crystal	symmetry	system	functional	remark	result	measured
hexagonal titanium sulfide TiS	P-6m2, no. 187	(11-20) slab, film thickness 8.2 Å	SevenNet-0 (machine-learned potential)	-	surface energy 1.04 J/m2	-
monoclinic titanium vanadium silicide TiVSi<sub>4</sub>	P2/c, no. 13	(001) slab, film thickness 8.1 Å	r2SCAN+rVV10	-	calculated band gap 0.00 eV	-
ZrPtS2Se2	Pm	-	PBE+D3(BJ)	-	lowest optical phonon at the zone centre (negative if imaginary) 93.20 cm⁻¹	-
hexagonal La<sub>3</sub>AgGeS<sub>7</sub>	P6<sub>3</sub>, no. 173	neutral S vacancy (site 3 of 3), 24-site supercell	PBE	-	mean outward shift of the defect site's first shell of neighbours -0.396 Å; largest shift of a host atom 0.401 Å	-
monoclinic Al<sub>12</sub>SbP<sub>3</sub>As<sub>8</sub>	Cm, no. 8	-	PBE	-	density 3.377 g/cm³; mean distance to the nearest neighbour 2.440 Å; lattice constant a 13.40 Å; lattice constant b 12.13 Å; lattice constant c 6.992 Å; β of the conventional cell 100.1 °	-
Ga6P5As	C2	(100) surface, 5.9 Å film	PBE	-	ionization energy 5.27 eV	-
trigonal ordered Sn<sub>0.25</sub>Si<sub>0.75</sub>	P-3m1, no. 164	-	r2SCAN	-	calculated gap between filled and empty levels 0.116 eV	-
tetragonal Ti-Cu compound Ti<sub>2</sub>Cu	I4/mmm, no. 139	-	PET-OMat-S (machine-learned potential)	-	formation energy -0.12 eV/atom	formation enthalpy -24.6 kJ/mol, or -0.08499 eV/atom (calorimetry)
RbC8	P6/mmm	(10-10) surface, 8.6 Å film	LDA	-	work function 3.37 eV	-
rhombohedral yttrium indium nitride Y<sub>3</sub>In<sub>2</sub>N<sub>5</sub>	R-3m, no. 166	(11-20) slab, film thickness 3.4 Å	PBE	-	mean distance to the nearest neighbour 2.153 Å; distance between the film's outermost nuclei 1.577 Å; shortest distance between two atoms 2.139 Å	-
Y2Te2S	-	sheet	LDA	-	calculated widest gap near the Fermi level 0.627 eV; calculated gap between filled and empty levels 0.627 eV	-
WCrS2Se2	P3m1	As substituting for S (next to 3 Cr), under -2% of biaxial strain in the (0001) plane, 1 in 8	PBE+D3(BJ)	-	lattice constant a 3.097 Å; lattice constant c 12.29 Å; mean distance from the doped site to its 3 nearest neighbours 2.419 Å; change in volume per atom -0.968 %	-
CaCO	-	(100)-oriented film, around 9 angstroms thick, outermost carbon swapped out for silicon	LDA	-	work function 3.95 eV	-
α-CsPbI3	Pm-3m	-	PBEsol	-	volume 48.7 Å³/atom	CsPbI3 (Pnma): volume 44.51 Å³/atom (295 K, diffraction)
Ni-Cu compound NiCu	-	(11-20)-oriented film, thickness ≈ 7 Å, indexed as {110} in the underlying cubic cell, Ru substituted for the outermost Cu	LDA	-	net magnetic moment 0.51 μB/atom	-
orthorhombic tungsten molybdenum silicide W<sub>2</sub>MoSi<sub>6</sub>	C222, no. 21	-	PBEsol	without LO-TO splitting	highest zone-center phonon frequency 422 cm-1	-